## cuprite (Cu2O)
LDA+U results
computed min. direct gap: 0.818 eV
experiment: band gap 2.1 eV (298 K)

## Ge3Si3N8 (C2), +2.4% biaxial strain in the (010) plane, other dimensions held
GLLB-SC results
computed min. direct gap: 3.836 eV

## ordered Li0.5Na0.5TaO3 (No. 146)
HSE03 results
computed min. direct gap: 4.523 eV

## Li3As (No. 225)
HSE06@PBE results
computed min. direct gap: 3.104 eV

## KY2AgO4 (C2/m), -0.8% biaxial strain in the (010) plane
HSE06@PBE results
computed min. direct gap: 4.199 eV

## ZnCdMgO3 (No. 8), under uniaxial strain of +3% in the [001] direction
GGA-PBEsol results
computed min. direct gap: 0.761 eV

## Pb8S6SeTe (R-3m), -1.5% uniaxial strain along [0001], other dimensions held
GGA-PBE results
computed min. direct gap: 0.464 eV

## AlBN2 (No. 115), under biaxial strain of -3.6% in the (001) plane
HSE06@PBE results
computed min. direct gap: 4.801 eV

## zinc-blende GaP (F-43m), +2.4% biaxial strain in the (001) plane
HSE06@PBE results
computed min. direct gap: 2.025 eV
experiment: unstrained GaP (F-43m): smallest direct gap 2.76 eV (E0 transition)

## Ba2TiSnO6 (P4/mmm)
HSEsol results
computed min. direct gap: 3.309 eV

## SnSSe (P2/m)
GGA-PBE results
computed min. direct gap: 0.921 eV

## ordered W0.5Mo0.5SSe (No. 187)
rev-vdW-DF2 results
computed min. direct gap: 0.541 eV
experiment: W0.5Mo0.5SSe (alloy, P63/mmc): optical gap 1.74 eV (nanostructure, UV-Vis absorbance)

## scheelite NbLaO4
HSE06@PBE results
computed min. direct gap: 6.239 eV
experiment: NbLaO4 (monoclinic fergusonite, C2/c): band gap 4.35 eV (powder, UV-vis diffuse reflectance)

## ordered ZnS0.5Se0.5 (No. 115), under biaxial strain of +0.8% in the (110) plane
GGA-PBE results
computed min. direct gap: 1.429 eV

## Y5LaO9 (No. 8), under biaxial strain of +0.8% in the (001) plane
HSE06@PBE results
computed min. direct gap: 5.742 eV

## GaIn2Sb3 (No. 44), -4.5% [010] uniaxial strain, lateral dimensions fixed
r²SCAN results
remark: doubtful: the gap is so narrow that the bands may be crossed or inverted
computed min. direct gap: 0.092 eV